formula, symmetry, system, theory, result, measured
cubic Ti3NbC4, P-43m, uniaxial strain ∥ [110]: -1%, DFT (PBE), density of states within about 0.2 eV of the Fermi level 0.400 states/eV per atom, -
Ga5AlP3As3, Pmm2, -, DFT (PBEsol), volume 21.4 Å³/atom, -
tetragonal ordered PtGe0.5Si0.5, P4/mmm, at 8 GPa, DFT (PBE), density of states within about 0.2 eV of the Fermi level 0.469 states/eV per atom; mean Fermi velocity 6.708 10⁵ m/s, -
HfTiMoS6, -, ultrathin sheet, DFT (PBEsol), mean distance to the nearest neighbour 2.430 Å; height between the outermost atoms 2.982 Å; lattice constant a 5.827 Å; mean distance from the Ti site to its 6 nearest neighbours 2.420 Å, -
hexagonal mercuric sulfide (HgS), P6_3mc, -, HSEsol, calculated smallest direct gap 0.363 eV, "HgS (α, P3121): band gap 2.03 eV (direct)"
cubic strontium titanium oxide, -, starting symmetry: Pmmm, DFT-LDA, formation energy -3.60 eV/atom, formation enthalpy -400.9 kcal/mol (298 K)
CdZnSSe, P3m1, -1% biaxial strain in the (0001) plane, HSE06@PBE, calculated band gap 2.00 eV, "Cd0.5Zn0.5S0.5Se0.5 (wurtzite, P63mc): band gap 2.43 eV (film, 300 K, optical transmission)"
GeSb2Te4, -, sheet, DFT (PBE), electron affinity 4.17 eV, -